First-principles data

Q: What does r2SCAN+rVV10 give for 2H-NbSe₂ (remark: metallic, and in good metals electrons carry most of the heat)?
A: The bulk modulus divided by modulus of rigidity is 1.83, the longitudinal speed of sound is 3.57 km s⁻¹, the transverse elastic wave velocity vt is 2.01 km s⁻¹, the Debye-averaged speed of sound is 2.23 km s⁻¹, the ΘD is 235 K and the κ_min is 0.53 W/m-K.
As measured, NbSe2 (P63/mmc) has a Debye temperature of 224 K (layered hexagonal, single crystal, calorimetric, specific heat).

Q: What does r2SCAN give for Mg₂Ir₂Zn in P4/mbm?
A: The reflectivity (450 nm) is 50 %, the reflectivity (550 nm) is 60 %, the reflectivity (633 nm) is 59 % and the reflectivity (650 nm) is 57 %.

Q: What does r2SCAN give for the 119Sn Mössbauer effect in La₂Ir₃ZnSn₄ in P4̄m2?
A: The site-averaged isomer shift δIS (CaSnO₃ or SnO₂ reference) is 1.57 mm/s.

Q: What does r2SCAN give for tau-Ni₂₁B₆Sb₂?
A: The Bader partial charge averaged over Ni sites is 0.04 e, the Bader partial charge averaged over B sites is -0.31 e and the Bader partial charge averaged over Sb sites is 0.45 e.

Task: estimate the r2SCAN+rVV10 result for struvite-type RbMgAsO₄·6H₂O.
Answer: effective density of states in the valence band at 300 K 1.6e+21 per cm³ and energy separation between the two highest valence bands 0.00 eV

Q: What does r2SCAN+rVV10 give for C₂₀H₁₄CdO₁₀ in P1̄?
A: The modulus of rigidity is 8.9 GPa, the Young modulus is 23.5 GPa, the Poisson's ratio is 0.32, the ρ_calc is 2.04 g cm⁻³, the hydrostatic bulk modulus is 18.1 GPa and the A^U is 6.0.

Q: What does r2SCAN give for K₃NaHg₂F₉ in P3̄m1?
A: The electronic density of states at the Fermi level N(EF) is 0.16 per eV per atom.

Task: estimate the r2SCAN shifted to the HSE06 gap result for RbAgCuF₆ in C2.
Answer: refractive index extrapolated to infinite wavelength 1.61, high-frequency dielectric constant 2.59, 589 nm refractive index 1.68, long-wavelength Δn 0.173, birefringence Δn at 589 nm 0.227 and threshold energy for direct absorption of 1 per micrometer 2.64 eV

Task: estimate the r2SCAN result for BaAsF₅ in Pbcm.
Answer: elastic constant C44 27.7 GPa, elastic constant C55 24.6 GPa and elastic constant C66 8.9 GPa

Task: estimate the r2SCAN result for AcCuPuO₆ in C2.
Answer: net magnetization 0.00 μB/atom

Task: estimate the r2SCAN+rVV10 result for C₉H₇BrN₂O₄ in P2₁.
Answer: C 2p PDOS per atom integrated over occupied states 2.6, C 2p-band center vs. VBM (occupied states) -5.51 eV, H 1s PDOS per atom integrated over occupied states 0.6, H 1s-band center vs. VBM (occupied states) -6.72 eV, O 2p PDOS per atom integrated over occupied states 4.5 and O 2p-band center vs. VBM (occupied states) -4.29 eV

Q: What does r2SCAN give for NpCoBeP₂ in I4̄m2?
A: The net magnetization is 0.74 μB/atom.

Task: estimate the r2SCAN result for CeBe₁₃ in Fm3̄c.
Answer: d ln μ/d ln V of the magnetic moment μ 2.41 and hydrostatic bulk modulus 106 GPa
Experiment gives it a bulk modulus of 88.5 GPa (NaZn13 type).

Task: estimate the r2SCAN result for MnPd₅In₄ in P4/mmm.
Answer: perceptual lightness L* 75, CIE 1976 a* coordinate 7, yellowness (b*) 7 and CIELAB chroma C* 10

Task: estimate the r2SCAN result for LaRuRh₂B in P4/mmm.
Answer: interband contribution to ε2 at 0.5 eV 38, interband contribution to ε2 at 0.75 eV 30, interband contribution to ε2 at 1 eV 18, interband contribution to ε2 at 1.25 eV 17, interband contribution to ε2 at 1.5 eV 17 and interband contribution to ε2 at 2 eV 17

Task: estimate the r2SCAN+rVV10 shifted to the HSE06 gap result for C9H18N4O6 in P1.
Answer: threshold energy for direct absorption of 1 per micrometer 6.32 eV, calculated absorption onset energy minus bandgap 0.06 eV, threshold energy for direct absorption of 10 per micrometer 6.82 eV, direct absorption coefficient at 589 nm 0.00 per μm and theoretical maximum power conversion efficiency of a 0.5 μm thick solar cell from direct absorption 0.0 %

Task: estimate the r2SCAN+U result for CuMn₂(PO₄)₃ in P1̄.
Answer: effective density of states in the valence band at 300 K 7.6e+20 per cm³, splitting between the top valence band and the next same-spin band 0.09 eV and separation of the valence-band edges of the two spin channels 0.48 eV

Q: What does r2SCAN give for Sc₃Zr₃RhTe₂ in P6̄2m?
A: The reflectivity (450 nm) is 43 %, the reflectivity (550 nm) is 51 %, the reflectivity (633 nm) is 52 % and the reflectivity (650 nm) is 52 %.

Q: What does r2SCAN give for Ca6Pb2NH in Fm-3m?
A: The electric field gradient (EFG) Vzz at hydrogen nuclei is 0.00 ×10²¹ V/m².

Task: estimate the r2SCAN result for Hf₆Ni₂S in C2/m.
Answer: average interband contribution to Im(ε) in the 800–2500 nm range 37

Task: estimate the r2SCAN with spin–orbit coupling result for MgNbRuAl in F4̄3m.
Answer: r2SCAN band gap with spin-orbit coupling 0.50 eV

Task: estimate the HSE06 result for PdSiTe₃ in C2/m.
Answer: calculated smallest valence-to-conduction band separation at the same k-point 1.30 eV, calculated Eg^SOC 1.11 eV and calculated minimum direct band gap with spin-orbit coupling 1.31 eV

Q: What does r2SCAN+rVV10 give for FrAgPaSe₃ in Cmcm?
A: The net magnetization is 0.00 μB/atom.

Q: What does r2SCAN+rVV10 give for Ge(BF4)2 in C2?
A: The effective hole mass 9° away from the [101̄] direction is 3.3 mₑ, the effective hole mass 16° away from the [101] direction is 8.8 mₑ and the effective mass of holes in the b direction is 9.0 mₑ.